tantalum pentoxide in Cmmm
functional: HSE06@PBE
calculated widest gap in the density of states around E_F: 3.977 eV
calculated highest occupied to lowest unoccupied eigenvalue gap: 3.977 eV
experimental value: Ta2O5 (phase not stated): band gap = 4.2 eV (300 K)

Fe2SSe in P4mm, 2D sheet, 2L
functional: DFT-LDA
remark: doubtful
mean density of states in a window of roughly ±0.2 eV centred on E_F: 0.632 states/eV per atom

barium chloride in Pnma, neutral vacant Ba site, periodic cell with 24 atoms
functional: DFT (PBEsol)
avg. 1NN radial relaxation around the defect (+ outward, − inward): -0.036 Å
displacement d_max of the most displaced host atom: 2.137 Å

Sc3GaN4 in P4/mmm, neutral Ga vacancy, 32-atom cell, from the pure elements
functional: rev-vdW-DF2
remark: doubtful: it includes the strain energy of another functional's geometry
defect formation energy: 4.43 eV

GeSi5N8 in I-4, neutral Ge-on-Si antisite (site 2 of 2), 28 atoms per supercell, pure elements as reference
functional: MACE-MPA-0 (machine-learned potential)
defect formation energy: 2.52 eV

CsCl-type cesium iodide in Pm-3m
functional: HSE06 hybrid DFT
calculated band gap E_g: 4.67 eV
experimental value: band gap = 6.2 eV

cubic barium stannate in Pm-3m
functional: DFT-LDA
volume per atom: 13.8 Å3/atom
experimental value: volume = 13.87 Å³/atom (diffraction)

cubic Sc3In
functional: DFT (PBEsol)
mean density of states in a window of roughly ±0.2 eV centred on E_F: 1.778 states/eV per atom
⟨v_F⟩: 1.805 10⁵ m/s

SnSiO4 in P2_1/c, (010) slab, film 4.6 angstroms in thickness
functional: DFT (PBEsol)
surface energy per unit area: 1.09 J m⁻²

3R-gallium selenide, 2D sheet, 4L
functional: PBE0@PBE
remark: doubtful
CBM depth below vacuum: 3.53 eV
experimental value: GaSe (phase not stated): electron affinity = 3.35 eV

ZrWCO in R3m
functional: r2SCAN meta-GGA
mean density of states in a window of roughly ±0.4 eV centred on E_F: 0.316 states/eV per atom

sodium selenate in Fddd
functional: WC
remark: doubtful
hole effective mass (harmonic mean over directions): 3.679 m_0